Simulation summary

CsRbSnClI5 (space group Imm2); AM05; electron effective mass: 0.29 electron masses
1T-HfSe2, nanosheet, 1 layer thick; DFT (PBE); electron affinity: 4.99 eV
Tl2BiSbTe4 (space group P-1), zinc at the thallium position (Zn_Tl), site fraction 1/8; DFT (PBEsol); lattice constant a: 4.475 Å; lattice constant b: 7.713 Å; lattice constant c: 8.070 Å; mean distance from the doped site to its 6 nearest neighbours: 3.136 Å; change in volume per atom: -0.369 %
1T-HfS2; PBE+D3(BJ); lattice constant a: 3.607 Å; lattice constant c: 5.767 Å; density: 6.201 g/cm³; mean distance to the nearest neighbour: 2.541 Å; mean distance from S to its 3 nearest neighbours: 2.541 Å; vs observed: a = 3.63, c = 5.86 Å (1T layered), density 6.03 g/cm³ (hexagonal, theoretical density)
Be2Br3Cl (space group Cm); r2SCAN+D3(BJ); mean distance from Cl to its 2 nearest neighbours: 2.025 Å; mean distance from Br to its 2 nearest neighbours: 2.189 Å
Sn2GeSiO8 (space group Cmm2), neutral O vacancy (site 1 of 4), 24-atom cell; DFT (PBE); theoretical widest gap near the Fermi level: 2.159 eV; theoretical gap between filled and empty levels: 2.159 eV
γ-GaSe, nanosheet, N = 2 layers; PBE+D3(BJ); electron affinity: 3.96 eV; vs observed: GaSe (phase not stated): electron affinity 3.35 eV
InGaN2 (space group Pmc21), (010) facet, d_slab = 17.5 Å; PBE0@PBE; ionization energy: 6.25 eV
Rh3Te4 (space group C2/m); DFT (PBEsol); volume: 21.4 Å³ per atom
SnGeO4 (space group I41/a), (001) facet, d_slab = 5.4 Å; DFT (PBEsol); surface energy: 0.80 J/m²
MgZnO2 (space group P3m1), (11-20) facet, d_slab = 4.9 Å; HSE06@PBE; ionization energy: 7.15 eV
HfTiN2 (space group P-6m2), (11-20) facet, d_slab = 4.6 Å; DFT (PBEsol) (remark: doubtful: it includes the strain energy of another functional's geometry); surface energy: 2.96 J/m²
Bi2Sb2S3TeSe2 (space group Pm); PBE+D3(BJ); volume: 26.7 Å³ per atom
NiSi2 (space group Fm-3m), (111) facet, d_slab = 9.3 Å; DFT-LDA (remark: doubtful: it includes the strain energy of another functional's geometry); surface energy: 1.28 J/m²
Ni2InSb (space group Pmn21), (100) facet, d_slab = 5.7 Å; RPBE; density of states within about 0.2 eV of the Fermi level: 0.731 states/eV per atom
Na3Cl2I (space group P-3m1), (10-10) facet, d_slab = 11.0 Å; vdW-DF2 (remark: doubtful: it includes the strain energy of another functional's geometry); surface energy: 0.47 J/m²